Li5Sc2Nb2C3 (P-3m1)
functional: a learned potential, which relaxed it where DFT didn't
volume after relaxation with a machine-learning potential only: 16.96 A^3/atom
formation energy (MLIP relaxation, no DFT): -0.386 eV/atom
ΔE_hull from MLFF-only structural relaxation: 52 meV/atom

manganese dioxide (Pa-3)
functional: r²SCAN+U
minimum optical phonon frequency at q = 0: 123 cm⁻¹
maximum phonon frequency ω_max at the Gamma point (no NAC): 804 cm⁻¹
measured: MnO2 (lambda, delithiated spinel, Fd-3m): highest zone-centre phonon 640 cm⁻¹ (powder, ex situ Raman mapping)

Li2B11C3 (Pm)
functional: DFT (r2SCAN)
ΔE_f: -0.09 eV/atom

TiVO2 (R-3m), no spin
functional: DFT (PBE)
ΔE_f: -1.85 eV/atom

K2Ni2Te2F (I4/mmm)
functional: r²SCAN+rVV10
average volume per atom: 23.3 A^3/atom

Sr4Ta2O9 (P-3m1)
functional: hybrid DFT (HSE06)
computed smallest direct band-gap energy E_g,dir: 5.03 eV

VFeCoBe (R-3m)
functional: DFT (r2SCAN)
average volume per atom: 10.0 A^3/atom

ZnBeS2 (P3m1)
functional: a switching path
intrinsic coercive electric field E_c: 53.0 MV/cm

KAg3F4 (Pm-3m)
functional: hybrid DFT (HSE06)
computed smallest direct band-gap energy E_g,dir: 3.34 eV

CsTeO3 (R3m)
functional: r²SCAN+rVV10
average volume per atom: 17.3 A^3/atom

LuSc3S6 (C2/m)
functional: DFT (r2SCAN)
mass density: 3.81 g cm⁻³
decomposition energy (negative if stable): 13 meV/atom
atomization energy per atom: 5.63 eV/atom

Ba2CuTaO6 (Fm-3m)
functional: DFT (PBE)
net magnetic moment μ: 0.00 μ_B/atom